r²SCAN+D3(BJ) run on urea (CH4N2O) (P-42_1m), pressurized to 2 GPa finished: V/N = 8 Å^3/atom; vs measured: CH4N2O (P-421m) at ambient pressure: volume 9.11 Å³/atom (293 K, diffraction)
MACE-MPA-0 (machine-learned potential) run on Bi2KRbCs4 (P-6) finished: V/N = 57 Å^3/atom
SevenNet-0 (machine-learned potential) run on CaReF6 (R-3), -2.4% uniaxial strain along [0001] (remark: doubtful) finished: V/N = 19 Å^3/atom
HSE06 run on Cd3BeSe4 (R3m) finished: V/N = 26 Å^3/atom
PBEsol run on HgSr2AsSb (Cmc2_1), +1% isotropic strain within the (001) plane finished: V/N = 31 Å^3/atom
MACE-MPA-0 (machine-learned potential) run on delafossite CuSmO2 finished: V/N = 17 Å^3/atom; vs measured: volume 16.51 Å³/atom (diffraction)
PBEsol run on Zn4KP3 (R-3m) finished: V/N = 19 Å^3/atom; vs measured: volume 20.19 Å³/atom (200 K, diffraction)
r²SCAN+D3(BJ) run on C16H4Cl4N4 (P-1) finished: V/N = 13 Å^3/atom; vs measured: volume 12.89 Å³/atom (296 K, diffraction)
PBEsol run on Ta5TiGe3 (R3), -0.8% isotropic strain within the (0001) plane finished: V/N = 17 Å^3/atom
PBEsol run on Pd3Au4FeMn (P-1), 67% unlike-species pairs, P-1 ordering finished: V/N = 15 Å^3/atom
LDA run on GaN (P6_3/mmc) finished: V/N = 15 Å^3/atom; vs measured: GaN (P63mc): volume 11.52 Å³/atom (diffraction)
PET-MAD-S 1.6 (machine-learned potential) run on RbBr (R3m) finished: V/N = 42 Å^3/atom; vs measured: RbBr (Fm-3m): volume 40.65 Å³/atom (diffraction)
PET-OMat-S (machine-learned potential) run on InLi3 (I4/mmm) finished: V/N = 18 Å^3/atom
PBEsol run on Al3Ga2O8 (C2/m), uniaxial strain ε = -1.5% along [100] finished: V/N = 10 Å^3/atom
PBEsol run on Ni4Pt4Fe (I4/mmm), uniaxial strain ε = -2.4% along [100] finished: V/N = 13 Å^3/atom
PET-OMat-S (machine-learned potential) run on Pt3Te2 (R32), +1.5% isotropic strain within the (11-20) plane finished: V/N = 22 Å^3/atom